r2SCAN+rVV10 predicts that orthorhombic antimony selenide [Pnma] has a bulk modulus B of 26 GPa. Experimentally, it has a bulk modulus of 32.7 GPa (powder, pressure-volume equation of state).
r2SCAN+rVV10 gives Ca2Mg2CuP3 [P63/mmc] a bulk modulus B of 69 GPa.
r2SCAN gives Al6Ge5 [R-3c] a bulk modulus B of 74 GPa.
r2SCAN gives Er6C3Te2 [P-3m1] a bulk modulus B of 84 GPa.
r2SCAN predicts that KGdS4 [P4/nbm] has a bulk modulus B of 44 GPa.
r2SCAN predicts that CoCuAl3 [P3m1] has a bulk modulus B of 136 GPa.
r2SCAN gives Cr2TiS4 [C2/m] a bulk modulus B of 79 GPa.
r2SCAN predicts that Lu2SiO5 (LSO) [P21/c] has a bulk modulus B of 124 GPa. In the lab, Lu2SiO5 (C2/c) shows a bulk modulus of 135 GPa.
r2SCAN+rVV10 gives TiV2O4 [Cmmm] a bulk modulus B of 137 GPa.
r2SCAN gives Sc2Zr2N3 [C2/m] a bulk modulus B of 178 GPa.
r2SCAN predicts that PrAl3(BO3)4 (praseodymium aluminum borate) [R32] has a bulk modulus B of 199 GPa.
r2SCAN gives Y3SnSe2 [C2/c] a bulk modulus B of 70 GPa.
r2SCAN gives AgScSe2 [P-3m1] a bulk modulus B of 69 GPa.
r2SCAN predicts that W4Co2C [Fd-3m] has a bulk modulus B of 325 GPa.
LDA gives Sc4BS3 [R-3m] a bulk modulus B of 115 GPa.
r2SCAN+rVV10 predicts that Y4Ga2O9 [P21/c] has a bulk modulus B of 137 GPa.
r2SCAN predicts that Sr2Sc2Ge2O [I4/mmm] has a bulk modulus B of 62 GPa.
r2SCAN+U gives K2CrO3 [C2/c] a bulk modulus B of 61 GPa.
r2SCAN gives Ta4Nb2C5 [C2/m] a bulk modulus B of 272 GPa.
r2SCAN gives Zr5Zn4 [P63/mcm] a bulk modulus B of 103 GPa.
r2SCAN predicts that Tb4Ni3Rh [Pmm2] has a bulk modulus B of 82 GPa.
r2SCAN gives TmMgSn [I4/mmm] a bulk modulus B of 64 GPa.
r2SCAN+U+rVV10 predicts that LiCoSbO4 [Imma] has a bulk modulus B of 111 GPa.
r2SCAN gives corundum-type V2O3 [R-3c] a bulk modulus B of 201 GPa. In experiments on it, the bulk modulus is 197 GPa (powder, synchrotron X-ray diffraction in helium to 18.9 GPa).